Calculated properties

Crystal & Symmetry & Case & Functional & Remark & Result & expt. \\
\hline
Ba$_2$Bi$_2$O$_5$ (barium bismuth oxide) & P2$_1$/c & - & DFT-PBEsol & without LO-TO splitting & highest optical phonon frequency at Γ 576 cm-1 & - \\
B19 WIr & - & -0.75% biaxial strain in the (100) plane & DFT-PBEsol & - & lowest zone-center optical phonon frequency (negative if imaginary) 99.91 cm-1 & - \\
Ag2AsS3 & Imm2 & -4.5% biaxial strain in the (100) plane & DFT-PBEsol & - & longest As bond length in the first coordination shell 2.399 Å; perpendicular strain ε$_⊥$ along the (100) normal 3.207 % & - \\
Cu$_2$CoCrO$_4$ (copper cobalt chromium oxide) & C2/m & - & DFT-PBEsol & doubtful & electron band mass 0.83 m_0 & - \\
χ-WCo$_3$ & - & -3% uniaxial strain along [0001] & DFT-r2SCAN & - & density of states within about 0.2 eV of the Fermi energy 0.598 states/eV per atom; degree of spin polarisation around E$_F$ 3.23 %; highest spin moment of any atom 0.515 μ_B; total energy per atom referenced to zero strain 11.79 meV per atom; tension-positive uniaxial stress -11.23 GPa & - \\
FrCoF$_6$ (francium cobalt fluoride) & R$\bar{3}$ & - & DFT-PBEsol & - & magnetization M 0.25 μB per atom & - \\
Lu$_3$HfPd$_4$ intermetallic & Cm & +1.6% uniaxial strain along [001] & DFT-PBEsol & without LO-TO splitting & highest optical phonon frequency at Γ 165 cm-1 & - \\
Fr$_2$RbH$_3$ (francium rubidium hydride) & I4/mmm & -1% biaxial strain in the (100) plane & SG4 & - & lowest zone-center optical phonon frequency (negative if imaginary) 24.11 cm-1 & - \\
Ba$_2$La$_4$SO$_7$ & R3m & - & r2SCAN+D4 & - & electron band mass 0.99 m_0 & - \\
SnSe$_2$ (tin selenide) & P$\bar{4}$m2 & - & rev-vdW-DF2 & - & computed electronic band gap 0.16 eV & SnSe2 (P-3m1): band gap = 1.2 eV (300 K, optical absorption) \\
YLuAl2 & No. 123 & - & PET-OMat-S (machine-learned potential) & - & highest Γ-point phonon frequency of the simulation cell 285.4 cm-1; YAl–LuAl mixing energy (Pm$\bar{3}$m endmembers as reference) 2.935 meV per atom & - \\
TiNBr & R$\bar{3}$m & -1% uniaxial strain along [11-20] & r2SCAN+rVV10 & - & total energy per atom referenced to zero strain 0.732 meV per atom; tension-positive uniaxial stress -1.464 GPa & - \\
SrCa$_5$P$_3$At$_3$ & Cm & at 3 GPa & PET-MAD-S 1.6 (machine-learned potential) & - & cell volume per atom 29.6 Å^3/atom & - \\
Pd2Ga2Ge & P-3m1 & - & DFT (LDA) & - & density of states within about 0.2 eV of the Fermi energy 0.276 states/eV per atom & - \\
WMo$_2$Se$_2$Te$_4$ & P$\bar{6}$m2 & - & r2SCAN+rVV10 & - & cell length a 3.451 Å; unit-cell parameter c 21.52 Å; crystallographic density D$_x$ 7.810 g/cc; average nearest-neighbor distance ⟨d$_{NN}$⟩ 2.658 Å & - \\
Gd3GaC & Pm-3m & - & DFT-HSE06 & - & magnetization M 4.24 μB per atom & - \\
NiCo$_2$Ga$_3$ intermetallic & P4/mmm & - & DFT-HSE06 & - & lowest zone-center optical phonon frequency (negative if imaginary) 109.3 cm-1 & - \\
Hf$_2$ZrVN$_4$ (hafnium zirconium vanadium nitride) & P3m1 & - & DFT-r2SCAN & - & crystallographic density D$_x$ 10.49 g/cc; average nearest-neighbor distance ⟨d$_{NN}$⟩ 2.207 Å; cell length a 3.068 Å; unit-cell parameter c 10.79 Å; mean distance between the vanadium site and the 6 closest atoms 2.154 Å & - \\
MoCuAl$_4$ intermetallic & P4/mmm & - & DFT-PBEsol & - & density of states within about 0.2 eV of the Fermi energy 0.448 states/eV per atom; Voigt–Reuss–Hill shear modulus 28.19 GPa; aggregate Young's modulus Y (VRH) 77.75 GPa; stiffness matrix element C11 118.3 GPa; stiffness matrix element C12 111.2 GPa; stiffness matrix element C13 87.21 GPa & - \\
zircon LuVO$_4$ & - & - & MS-B86bl & - & ΔH$_f$ -2.87 eV/atom & - \\
La$_4$Hg$_3$Ga intermetallic & R$\bar{3}$m & - & optB88-vdW & doubtful: it includes the strain energy of another functional's geometry & ΔH$_f$ -0.54 eV/atom & - \\
SiC & P4$_2$/mnm & -3% uniaxial strain along [100], other dimensions held & evGW@r2SCAN & - & computed direct band gap 3.839 eV & unstrained SiC (cubic, F-43m): smallest direct gap = 6.0 eV (300 K) \\
Cd$_2$SrS$_3$ (cadmium strontium sulfide) & Immm & - & SOGGA11 & - & directionally averaged hole effective mass (harmonic mean) 0.489 m_0; Voigt–Reuss–Hill shear modulus 29.44 GPa; aggregate Young's modulus Y (VRH) 76.03 GPa; polycrystalline Poisson's ratio ν (Hill average) 0.291; isotropic aggregate V$_P$ 4.493 km s⁻¹ & - \\
Ti5Pd & Cmmm & +3% uniaxial strain along [100] & DFT-r2SCAN & - & lowest zone-center optical phonon frequency (negative if imaginary) 51.29 cm-1 & - \\
Sc$_2$O$_2$S & P$\bar{3}$m1 & - & DFT-r2SCAN & - & cell volume per atom 13.6 Å^3/atom & Sc2O2S (P63/mmc): volume = 13.43 Å³/atom (diffraction) \\
HfMoC (hafnium molybdenum carbide) & Fmmm & - & DFT-HSE06 & - & ΔH$_f$ 0.02 eV/atom & - \\
Sn$_5$GeSi$_3$C & Cm & at 1.5 GPa & SG4 & - & cell volume per atom 23.9 Å^3/atom & - \\
MgSm3Y2 & P4/mmm & - & SevenNet-l3i5 (machine-learned potential) & - & lowest zone-center optical phonon frequency (negative if imaginary) 37.89 cm-1 & - \\
NaCaLaH$_6$ (sodium calcium lanthanum hydride) & P3 & - & DFT-r2SCAN & - & crystallographic density D$_x$ 3.031 g/cc; average nearest-neighbor distance ⟨d$_{NN}$⟩ 2.331 Å; cell length a 5.929 Å; unit-cell parameter c 3.744 Å; mean distance between the hydrogen site and the 12 closest atoms 2.651 Å & - \\
Rb$_2$TiBr$_4$Cl$_2$ & I4/mmm & - & DFT-r2SCAN & - & highest Γ-point phonon frequency of the simulation cell 343.1 cm-1; Rb$_2$TiBr$_6$–Rb$_2$TiCl$_6$ mixing energy (Fm$\bar{3}$m endmembers as reference) 2.226 meV per atom & - \\
InGa$_4$P$_3$As$_2$ & I$\bar{4}$m2 & - & DFT-PBEsol & - & computed direct band gap 0.795 eV & - \\
Ni3Sn-type Ti$_3$In & - & - & DFT-r2SCAN & - & crystallographic density D$_x$ 5.967 g/cc; average nearest-neighbor distance ⟨d$_{NN}$⟩ 2.928 Å; cell length a 5.900 Å; unit-cell parameter c 4.771 Å; minimum distance from In to any other atom 2.938 Å & a = 5.92 Å (D0_19 (Ni3Sn type), 298 K, X-ray diffraction) \\